| Crystal | Space group | Method | Volume [A^3/atom] | measured |
|---|---|---|---|---|
| BaGe3 | P63/mmc | r2SCAN meta-GGA | 26.1 | - |
| NbTc₂Ge | Fm3̄m | r2SCAN meta-GGA | 14.9 | - |
| Rb₃Bi₂Cl₉ | P321 | r2SCAN meta-GGA | 34.2 | - |
| Li₂Zn₂In₃P₅ | I4̄m2 | r²SCAN+rVV10 | 20.4 | - |
| thiospinel FeRh₂S₄ | - | r2SCAN meta-GGA | 17.2 | - |
| BaHf(BO₃)₂ | R3̄ | r²SCAN+rVV10 | 12.8 | BaHf(BO3)2 (R3c): volume 13.00 Å³/atom (295 K, diffraction) |
| ZnGa₂ZrN₄ | R3m | r²SCAN+rVV10 | 11.8 | - |
| Cs₂KSbF₆ | R3m | r2SCAN meta-GGA | 21.2 | - |
| NaAu₃S₂ | Cccm | r²SCAN+rVV10 | 24.7 | - |
| BaYCuS₃ | Cmcm | HSE06 hybrid DFT | 23.2 | - |
| HgInCl₄ | P1̄ | r²SCAN+rVV10 | 27.4 | - |
| CsPd₅AlTe₂ | P4/mmm | r²SCAN+rVV10 | 22.0 | - |